TiCoGe in P-62m, #189, uniaxially strained by -3.6% along [11-20], zero transverse strain by r2SCAN+rVV10 => net moment 0.15 μB/atom
Sr2PtSe in P4/mmm by PET-MAD-S 1.6+D3(BJ) (machine-learned potential) (remark: without LO-TO splitting) => top optical phonon 161 cm-1
KTaO3 in Pm-3m, #221, +1.5% [110] uniaxial strain by hybrid DFT (HSE06) => calculated smallest direct gap 4.049 eV; vs experiment: unstrained KTaO3 (Pm-3m): smallest direct gap 4.35 eV (single crystal, spectroscopic ellipsometry)
MgCd2ZnSO3 in Pm, #6, -0.8% [010] uniaxial strain by DFT (r2SCAN) (remark: without LO-TO splitting) => top optical phonon 536 cm-1
Zr4NiPd in P4/mmm, #123 by rev-vdW-DF2 => density of states within about 0.2 eV of the Fermi level 0.850 states/eV per atom
CdHgZn2Se4 in Cm, #8, +1% [100] uniaxial strain by B1WC => calculated band gap 1.19 eV
CeNiAs in P6_3/mmc, #194 by DFT (PBEsol) => transverse speed of sound in a polycrystal 2.565 km/s, elastic Debye temperature 322.4 K
AlNbO4 in P2/c, #13 by SevenNet-l3i5 (machine-learned potential) => energy of formation -2.73 eV/atom